DFT results

With r²SCAN+D3(BJ), we obtain for ordered InOCl₀.₅Br₀.₅ [Pmm2] a calculated band gap of 2.7 eV.

With GW (G0W0 from HSE06), we obtain for Pb5S2Se3 [I4/mmm] (-1.5% biaxial strain in the (001) plane) a calculated band gap of 0.7 eV.

Experimentally, unstrained WSe2 (2H) has a band gap of 1.2 eV (bulk). Calculations on 3R-WSe2 [R3m] (+1% biaxial strain in the (0001) plane) with HSE06+D3(BJ) yield a calculated band gap of 1.3 eV.

In experiments on unstrained PbSe0.5Te0.5 (alloy, Fm-3m), the band gap is 0.3 eV (300 K, optical gap). Calculations on ordered PbSe₀.₅Te₀.₅ [R3̄m] (-1.5% isotropic strain within the (0001) plane) with TPSS yield a calculated band gap of 0.4 eV.

Calculations on ZrAsSe [C2/m] with rSCAN yield a calculated band gap of 0.0 eV.

Experimentally, AlSb (F-43m) has a band gap of 1.6 eV (sphalerite, 298 K). With optB88-vdW, we obtain for B3 aluminum antimonide a calculated band gap of 1.3 eV.

Calculations on TiPtSi [F-43m] with DFT-HSE06 yield a calculated band gap of 1.7 eV.

As measured, unstrained InSb (zinc blende, F-43m) has a band gap of 0.24 eV. Calculations on zinc-blende indium antimonide [F4̄3m] (under uniaxial strain of +2% in the [110] direction, other dimensions fixed) with DFT-r2SCAN yield a calculated band gap of 0.0 eV.